Simulation summary

La₂AgAuGa₄ in Amm2, #38 by r2SCAN+SOC → atomic volume 21 Å³ per atom
ordered TaMoS₃.₅Se₀.₅ in Cm, #8 by r2SCAN+D3(BJ) → atomic volume 19 Å³ per atom
Ba₂Ir₃O₈ in C2/m, #12 by r2SCAN meta-GGA → atomic volume 15 Å³ per atom
Zr3S5Te in P31m by PET-MAD-S 1.6+D3(BJ) (machine-learned potential) → atomic volume 24 Å³ per atom
HgGa2Se2Te2 in C2 by HSE06 hybrid DFT → atomic volume 30 Å³ per atom
Zr₄Pt₂NiPd in Pm, #6 by SevenNet-l3i5 (machine-learned potential) → atomic volume 19 Å³ per atom
NiAu4Cu5 in P4/mmm by r2SCAN meta-GGA → atomic volume 14 Å³ per atom
Ag₂SnTiTe₄ in Fmm2, #42 by r2SCAN+D3(BJ) → atomic volume 33 Å³ per atom
cesium selenide in Fdd2, #43 by r2SCAN meta-GGA → atomic volume 48 Å³ per atom
NbSn₂PtS₈ in P2/m, #10 by vdW-DF2 → atomic volume 24 Å³ per atom
ordered InSe₀.₂₅S₀.₇₅ in P1, #1 by r2SCAN+D3(BJ) → atomic volume 25 Å³ per atom
orthorhombic CV₂ by r2SCAN+D3(BJ) → atomic volume 11 Å³ per atom; vs experimental value: volume = 10.99 Å³/atom (diffraction)
LiAg₂Cl₃ in I4/mmm, #139 by r2SCAN meta-GGA → atomic volume 20 Å³ per atom
Ag₂AuVTe₄ in P4̄2m, #111 by DFT (PBEsol) → atomic volume 30 Å³ per atom
ordered Cu₂GeSe₀.₅S₀.₅Te₂ in Cm, #8 by r2SCAN meta-GGA → atomic volume 24 Å³ per atom
Cs₃PtO₄ in I4/mmm, #139 by r2SCAN meta-GGA → atomic volume 23 Å³ per atom
rock-salt magnesium selenide in Fm3̄m, #225 by LAK → atomic volume 21 Å³ per atom
La₂NiCuO₆ in R3̄, #148 by PET-OMat-S (machine-learned potential) → atomic volume 12 Å³ per atom
gallium fluoride in R3̄c, #167 by HSE06 hybrid DFT → atomic volume 12 Å³ per atom; vs experimental value: volume = 11.77 Å³/atom (293 K, diffraction)
RbAuCdS₂ in Pcca, #54 by DFT (PBEsol) → atomic volume 27 Å³ per atom; vs experimental value: volume = 27.03 Å³/atom (diffraction)
FePd₆Au₅ in Cmmm, #65 by r2SCAN meta-GGA → atomic volume 16 Å³ per atom
ordered Cs₁.₅K₀.₅AgSb in Pm, #6 by DFT (PBEsol) → atomic volume 39 Å³ per atom
Sc₈Ru₂ZnCu in I4/mmm, #139 by r2SCAN meta-GGA → atomic volume 20 Å³ per atom
indium arsenide in P4₂/mnm, #136 by HSE06 hybrid DFT → atomic volume 30 Å³ per atom; vs experimental value: InAs (F-43m): volume = 27.79 Å³/atom (diffraction)